First-principles data

- V5Si3 in I4/mcm, No. 140: DFT (r2SCAN) a 9.350 Å, unit cell dimension c 4.698 Å; vs lab value: a = 9.41, c = 4.747 Å (W5Si3 type)
- rock salt SnTe: r2SCAN+rVV10 a 6.330 Å; vs lab value: a = 6.313 Å (300 K)
- KV2O4(IO3)3 in Ima2, No. 46: HSE06+D3 a 13.673 Å, b-axis length 10.113 Å, unit cell dimension c 7.951 Å; vs lab value: a = 14.136, b = 10.201, c = 8.064 Å (293 K, diffraction, on the paper's own axes)
- L12 ErPt3: DFT (PBE) a 4.099 Å; vs lab value: a = 4.052 Å (diffraction)
- hexagonal perovskite Ba5Nb4O15: hybrid DFT (HSE06) a 5.793 Å, unit cell dimension c 11.822 Å; vs lab value: a = 5.788, c = 11.778 Å (5H)
- zinc blende GaN: DFT (r2SCAN) a 4.498 Å; vs lab value: a = 4.53 Å (zincblende)
- α-Pt2Si: RPBE a 3.991 Å, unit cell dimension c 6.046 Å; vs lab value: a = 3.933, c = 5.91 Å (α, ZrH2 type, at 34 at.% Si)
- NaIn(TeO3)2 in Pbca: DFT (PBE) a 8.403 Å, b-axis length 13.874 Å, unit cell dimension c 10.816 Å; vs lab value: a = 8.265, b = 13.568, c = 10.673 Å (298 K, diffraction, on the paper's own axes)
- B2 TiOs in Pm-3m, No. 221: hybrid DFT (HSE06) a 3.072 Å; vs lab value: a = 3.077 Å (B2)
- tetragonal rutile SnO2: revPBE+D3 a 4.793 Å, unit cell dimension c 3.231 Å; vs lab value: a = 4.738, c = 3.188 Å (rutile, 299 K, X-ray diffraction)
- Tb4GaSbS9 in Aea2, No. 41: PBE+D3 a 13.441 Å, b-axis length 13.730 Å, unit cell dimension c 13.943 Å; vs lab value: a = 13.53, b = 13.85, c = 14.05 Å (293 K, diffraction, on the paper's own axes)
- Tl3CuNb2Se12 in P21/c, No. 14: SCAN a 9.679 Å, b-axis length 13.513 Å, unit cell dimension c 17.041 Å, lattice angle β 118.16 deg